DFT results

We ran SevenNet-0 (machine-learned potential) on CaSrNb₂O₆ in P4/mmm, tetragonal and found that its isotropic shear modulus μ (Hill approximation) is 62.39 GPa, its Young's modulus (Voigt–Reuss–Hill average) is 167.6 GPa, its second-order elastic constant C11 is 331.6 GPa, its second-order elastic constant C12 is 101.3 GPa, its second-order elastic constant C13 is 101.3 GPa and its second-order elastic constant C33 is 336.1 GPa.
When AlSb in F-43m is calculated with PBE, the isotropic shear modulus μ (Hill approximation) is 29.06 GPa, the Young's modulus (Voigt–Reuss–Hill average) is 72.94 GPa, the second-order elastic constant C11 is 76.92 GPa, the second-order elastic constant C12 is 35.96 GPa and the second-order elastic constant C44 is 36.74 GPa. When it is measured, the shear modulus is 31.9 GPa, the Young's modulus is 79.4 GPa (zincblende, isotropic polycrystal average), the C11 is 89.39 GPa (sphalerite, 300 K, ultrasonic wave propagation), the C12 is 44.2 GPa (300 K) and the C44 is 40.7 GPa (cubic).
When Sr₂CrVO₆ in P4/mmm, tetragonal is calculated with PET-OMat-S (machine-learned potential) (remark: not the ground state), the isotropic shear modulus μ (Hill approximation) is 100.0 GPa, the Young's modulus (Voigt–Reuss–Hill average) is 243.5 GPa, the second-order elastic constant C11 is 264.1 GPa, the second-order elastic constant C12 is 73.25 GPa, the second-order elastic constant C13 is 82.11 GPa and the second-order elastic constant C33 is 289.7 GPa.
When scandium mononitride (ScN) in F4̄3m, cubic (on the lattice of InN) is calculated with PBE, the isotropic shear modulus μ (Hill approximation) is 47.38 GPa, the Young's modulus (Voigt–Reuss–Hill average) is 121.3 GPa, the second-order elastic constant C11 is 132.6 GPa, the second-order elastic constant C12 is 72.00 GPa and the second-order elastic constant C44 is 63.94 GPa.
When Sr₃ZrTi₂O₉ in Cmmm, orthorhombic is calculated with rigid-ion Morse (force field), the isotropic shear modulus μ (Hill approximation) is 96.87 GPa, the Young's modulus (Voigt–Reuss–Hill average) is 244.6 GPa, the polycrystalline Poisson's ratio ν (Hill average) is 0.262, the speed of sound (longitudinal, polycrystalline) is 7.667 km/s, the polycrystalline shear wave velocity is 4.352 km/s and the Debye characteristic temperature from elastic data is 615.0 K.
We ran PET-OMat-S (machine-learned potential) on GaAlSb₂ in P2/m, monoclinic and found that its isotropic shear modulus μ (Hill approximation) is 24.94 GPa, its Young's modulus (Voigt–Reuss–Hill average) is 62.71 GPa, its polycrystalline Poisson's ratio ν (Hill average) is 0.257, its Vickers hardness predicted by an empirical model is 3.766 GPa, its speed of sound (longitudinal, polycrystalline) is 4.068 km/s and its polycrystalline shear wave velocity is 2.326 km/s. In experiments on Al0.5Ga0.5Sb (alloy, F-43m), the Knoop hardness is 335 kgf/mm² (polycrystal).
When In5Ga3Te3Se5 in Cm is calculated with SevenNet-l3i5+D3(BJ) (machine-learned potential), the isotropic shear modulus μ (Hill approximation) is 10.28 GPa, the Young's modulus (Voigt–Reuss–Hill average) is 27.07 GPa and the polycrystalline Poisson's ratio ν (Hill average) is 0.316.
When A-gadolinia is calculated with PET-OMat-S (machine-learned potential), the isotropic shear modulus μ (Hill approximation) is 38.86 GPa, the Young's modulus (Voigt–Reuss–Hill average) is 106.5 GPa, the second-order elastic constant C11 is 225.2 GPa, the second-order elastic constant C12 is 136.9 GPa, the second-order elastic constant C13 is 94.40 GPa and the second-order elastic constant C33 is 164.9 GPa. Experiment gives Gd2O3 (C2/m) a shear modulus of 58.8 GPa (polycrystal, room-temperature moduli extrapolated linearly to zero porosity) and a Young's modulus of 157 GPa (powder, sonic resonance).